Computed values

With r²SCAN+rVV10, we obtain for TlAgTe(012) surface (Pnma, No. 62) (remark: perhaps lowered by a distortion) a surface formation energy of 0.45 J m-2. With DFT-PBEsol, we obtain for Lu3Sc4MgIr8 (Pm-3m) a 300 K resistivity of 8-nm-wide square nanowires calculated with spin-orbit interaction of 18.3 μΩ·cm. Calculations on Li₂HgGeTe₄ (I4̄2m, No. 121) (temperature: 300) with DFT (r2SCAN) yield a c-axis κ_lat at 300 K from first-principles Boltzmann transport (r²SCAN) of 1.08 W/m·K. Calculations on CsRb₂GaOS₂ (P2₁/c, No. 14) with DFT (r2SCAN) yield a total magnetic moment per atom of 0.00 μB/atom. Calculations on MnSi6C5N2 (Cmc21) with hybrid DFT (HSE06) yield a theoretical E_gap of 3.36 eV. Calculations on FeAlV2O8 (P-1) with r²SCAN+U yield an atomic volume of 11.2 Å³ per atom. With HSEsol, we obtain for Cr2Ti2O7 (P-1) a static k value of 18.0. With r²SCAN+rVV10, we obtain for nitryl fluoride (Aea2, No. 41) an atomic volume of 15.2 Å³ per atom. Calculations on Lu₂W₂O₉ (Cmce, No. 64) with r²SCANh yield an atomic volume of 17.2 Å³ per atom. Calculations on lithium telluride (P4/nmm, No. 129) with DFT (r2SCAN) yield a calculated density of 3.62 g/cm3, an energy relative to competing phases of 64 meV per atom and a cohesive energy Ec of 2.94 eV/atom. Experiment gives Li2Te (Fm-3m) a cohesive energy of 2.97 eV per atom (heats of formation). Experiment gives Li2Te (fluorite, Fm-3m) a density of 3.39 g/cm³ (X-ray). With DFT (r2SCAN), we obtain for In4Bi3 (I-43d) an atomic volume of 29.7 Å³ per atom. Calculations on Mg2RhPdIn2 (P-4m2) (spin-orbit: if heavy) with DFT (r2SCAN) yield an electrical resistivity of a square nanowire 8 nm wide at 300 K (r2SCAN, with any SOC correction) of 16.0 μΩ·cm. Calculations on SrZn₂As₂ (P3̄m1, No. 164) (temperature: 600, bands: hse06, carriers: electrons, doping: 19) with r²SCAN's bands fitted to HSE06's (with spin-orbit coupling) yield a HSE06 band gap of the underlying bands, including spin–orbit coupling of 1.05 eV. Calculations on wurtzite magnesium oxide (P6₃mc, No. 186) with hybrid DFT (HSE06) yield a theoretical minimum direct energy gap of 5.15 eV. As measured, MgO (Fm-3m) has a band gap of 7.8 eV. With hybrid DFT (HSE06), we obtain for pyrochlore lutetium stannate a theoretical E_gap of 4.46 eV. Calculations on InGeS (P3m1, No. 156) with r²SCAN+rVV10 yield a calculated density of 4.64 g/cm3, an energy relative to competing phases of 131 meV per atom and a cohesive energy Ec of 3.61 eV/atom. Calculations on Ni₅Ti₃O₁₂ (R3, No. 146) (double counting: fixed, bands: r2scan, kelvin: 600, wavelength: 633) with r²SCAN+DMFT at 600 K with no U on the anions and a fixed double counting, paramagnetic, at long wavelengths yield a long-wavelength refractive index from DMFT of 3.11. Calculations on CaPb5 (P4/mmm) with DFT (r2SCAN) yield a calculated density of 9.83 g/cm3, an energy relative to competing phases of 19 meV per atom, a cohesive energy Ec of 2.95 eV/atom and a total DOS at the Fermi energy of 0.31 per eV per atom. With r²SCAN+rVV10, we obtain for LaBiOSe₂ (R3̄m, No. 166) (temperature: 300, grain: 50) a c-axis κ_lat at 300 K from first-principles Boltzmann transport (r²SCAN) of 1.17 W/m·K and a κL/κL,bulk for 50 nm grains at 300 K (r2SCAN+vdW) of 57 %. With DFT-PBEsol, we obtain for aluminum oxyhydroxide (R3m, No. 160) an atomic volume of 7.8 Å³ per atom. As measured, AlO(OH) (Pnma) has a volume of 7.37 Å³/atom (diffraction). Calculations on K₃Na₄Mn₁₂Ga₄As₁₂Te₄(101̄0) surface (P3̄m1, No. 164) with DFT (r2SCAN) yield a surface formation energy of 0.52 J m-2. With DFT (r2SCAN), we obtain for PaAu₂Sn (P6₃/mmc, No. 194) a formation energy of -0.45 eV/atom. Calculations on HfTe (P6̄m2, No. 187) with r²SCAN+rVV10 yield an atomic volume of 23.1 Å³ per atom. Calculations on ScRh₃B (Pm3̄m, No. 221) with DFT (r2SCAN) yield a total magnetic moment per atom of 0.00 μB/atom. Calculations on In₂TeS₄ (I4/m, No. 87) with r²SCAN+rVV10 yield a total magnetic moment per atom of 0.00 μB/atom. With r²SCAN+rVV10, we obtain for Tl2SnTe5 (I4/mcm) an atomic volume of 33.4 Å³ per atom. Calculations on Rh3Ir2Al5 (R-3m) with DFT (r2SCAN) yield an elastic shear modulus of 116 GPa and a Young's modulus of 297 GPa. Calculations on hexagonal barium titanate (P6₃/mmc, No. 194) with DFT (r2SCAN) yield a total magnetic moment per atom of 0.00 μB/atom. Calculations on InGa3N4 (I-42m) with DD-r²SCANH with spin-orbit coupling yield an excess of the smallest direct bandgap over the fundamental bandgap at the DD-r2SCANH level of 0.00 eV. Calculations on Y₆Sc₇Te₈Se₆(101̄1) surface (R3̄, No. 148) with DFT (r2SCAN) yield a surface formation energy of 0.59 J m-2. Calculations on LaGaGeO₅ (Pbam, No. 55) with a photodiode's simulation (drift-diffusion, with HSE06's gap and AMSET on r²SCAN's bands) yield a photodiode cut-off frequency of 16.84 GHz, a bandwidth-efficiency product of 16.84 GHz, a saturation current density J_sat of 2565.9 A/cm² and a QE (λ = 193 nm) of 100 %. Calculations on CaMg₂P₂ (P3̄m1, No. 164) (temperature: 300) with hybrid DFT (HSE06) yield a largest principal value of the lattice thermal conductivity tensor at 300 K (HSE06, phonon BTE) of 8.40 W/m·K, a mean lattice contribution to the thermal conductivity at 300 K with all elements monoisotopic (Boltzmann equation, HSE06) of 8.25 W/m·K, a four-phonon scattering fraction for heat-carrying phonons at 300 K (BTE, HSE06) of 5.5 %, a Λ50 at 300 K (phonon BTE, HSE06) of 28.9 nm, an aa component of the lattice thermal conductivity tensor at 300 K (phonon Boltzmann equation, DFT-HSE06) of 8.40 W/m·K and a HSE06-BTE κl ∥ b at 300 K of 8.40 W/m·K.